Calculated properties

V3Ag [Pm-3m] was studied in PBEsol, where its volume per atom equals 14.0 Å³/atom.

Within r2SCAN, MgInFeCl6 [P312] is found to have a volume per atom of 23.9 Å³/atom.

Within PET-OMat-S (machine-learned potential), TaTi₂SiC₄ [P3m1] is found to have a volume per atom of 12.9 Å³/atom.

monteponite (CdO) ((001) biaxial strain, ε = -2%) was studied in revTPSS, where its volume per atom equals 13.0 Å³/atom. Measurements on unstrained CdO (Fm-3m) find a volume of 12.95 Å³/atom (diffraction).

Within r2SCAN+rVV10, Ge3Se2S [Amm2] (-0.8% biaxial strain in the (001) plane) is found to have a volume per atom of 22.8 Å³/atom.

C8H12O4 [P-1] was studied in r2SCAN+D3(BJ)-ATM, where its volume per atom equals 8.0 Å³/atom. Measurements on it find a volume of 8.83 Å³/atom (296 K, diffraction).

Within PBEsol, TiPd2NiGe2 [P-4m2] is found to have a volume per atom of 14.8 Å³/atom.

Within B1WC, AgBC₄N₄ [P4̄3m] (at 6 gigapascals) is found to have a volume per atom of 16.7 Å³/atom.